Simulation summary

According to PET-MAD-S 1.6 (machine-learned potential), rock-salt LiBr [Fm-3m] has a K0 of 28 GPa. In the lab, LiBr (Fm-3m) shows a bulk modulus of 23.8 GPa (rocksalt, 293 K). At the optB88-vdW level, NiMn [Amm2, no. 38] (remark: doubtful: the average over energy may be far from the value at the Fermi level itself, and can even change the other way) shows an electronic density of states near the Fermi level (within about 0.4 eV) of 1.283 states/eV per atom. At the GFN1-xTB (tight binding) level, 27R-SiC [R3m] (+1.5% uniaxial strain along [1-100], other dimensions held) shows a calculated minimum direct band gap of 3.086 eV. In experiments on unstrained SiC (3C, F-43m), the smallest direct gap is 6.0 eV (298 K). At the DFT (r2SCAN) level, MgHgS2 [R3m] (+1.5% biaxial strain in the (0001) plane) shows a volume of 24.7 Å³/atom. According to MACE-MPA-0 (machine-learned potential), TaI4 [P4/mcc] has an E_form of -0.51 eV/atom. At the CHGNet 0.3.0 (machine-learned potential) level, ordered SnSe0.8Te0.2 [C2/m, no. 12] (P = 0.5 GPa) shows a volume of 28.4 Å³/atom. At the DFT-PBE level, Mo2CrVN4 [P-3m1, no. 164] (-3.6% equibiaxial strain in (0001)) (remark: doubtful) shows a lattice constant a of 2.704 Å, a lattice parameter c of 11.09 Å, a crystal density of 8.294 g/cm³, a mean nearest-neighbour distance of 2.057 Å, a minimum first-shell distance around N of 2.016 Å and a distance from nitrogen to the furthest atom in its first coordination sphere of 2.156 Å. At the rSCAN level, β-MoB (P = 5 GPa) shows an electronic density of states near the Fermi level (within about 0.2 eV) of 0.413 states/eV per atom and a mean Fermi speed of 6.151 10⁵ m/s. According to DFT-PBEsol, NbLaO4 [P-4m2, no. 115] (P = 8 GPa) has a volume of 11.8 Å³/atom. In the lab, NbLaO4 (C2/c) at ambient pressure shows a volume of 13.85 Å³/atom (diffraction). According to vdW-DF-cx, ordered Ge0.5Si0.5O2 [Cmmm, no. 65] has a volume of 8.8 Å³/atom. According to HSEsol, a two-dimensional (2D) nanosheet of ordered Hg0.5Zn0.5Br2 (same cell size and shape as CdZnBr4) has an ionization potential (IP) of 7.49 eV. At the SevenNet-l3i5 (machine-learned potential) level, MoCrC [P3m1, no. 156] (remark: without LO-TO splitting) shows a highest phonon wavenumber at q = 0 (without LO–TO splitting) of 632 cm-1. At the rSCAN level, NbTa2P3 [P-62m, no. 189] (P = 4 GPa) shows a total density of states (TDOS) at EF of 0.354 states/eV per atom. At the GFN1-xTB (tight binding) level, ordered Sn0.4Si0.6 [R-3m, no. 166] shows a volume of 26.1 Å³/atom. At the rVV10 level, WMoTe4 [P21/m] (-1.2% biaxial strain in the (001) plane) (remark: doubtful) shows a total energy per atom referenced to zero strain of 2.909 meV atom⁻¹. According to WC, NbLi2Se2 [P-4m2, no. 115] (remark: doubtful: the cell is unstable against strain in DFT) has an elastic stiffness coefficient c11 of -190.0 GPa, an elastic stiffness coefficient c12 of 264.7 GPa, an elastic stiffness coefficient c13 of 22.73 GPa, an elastic stiffness coefficient c33 of 41.26 GPa and an elastic stiffness coefficient c44 of -11.65 GPa. At the DFT-PBE level, HfWO4 [Pc] shows an electronic density of states near the Fermi level (within about 0.4 eV) of 0.367 states/eV per atom. At the revPBE level, Zr5CN4 [R-3m] shows an electronic density of states near the Fermi level (within about 0.2 eV) of 0.337 states/eV per atom. According to DFT-PBEsol, CuK5Sb2 [R-3m, no. 166] (+2.4% equibiaxial strain in (0001)) has a conduction-band effective mass of 0.18 m_e. According to PBE0, C5Si [P3m1, no. 156] ((0001) in-plane biaxial strain of +1.5%, no out-of-plane cell relaxation) has a calculated energy band gap of 3.13 eV. According to DFT-PBE, Zr6GaSn [P-6m2] (-1% biaxial strain in the (0001) plane) has a volume of 21.2 Å³/atom. According to DFT (r2SCAN), In2BSb3 [Imm2, no. 44] has a lattice constant a of 4.263 Å, a cell length b of 12.94 Å, a lattice parameter c of 6.242 Å, a crystal density of 5.844 g/cm³, a mean nearest-neighbour distance of 2.486 Å and a minimum first-shell distance around B of 2.288 Å. At the PBE+U level, In2NiF8 [P2_1/c, no. 14] shows a net magnetization of 0.18 μ_B/atom. According to DFT-PBEsol, MgNiSc4O8 [F-43m] (remark: doubtful) has an electronic density of states near the Fermi level (within about 0.4 eV) of 0.249 states/eV per atom and a spin polarization ratio near the Fermi energy of -99.97 %.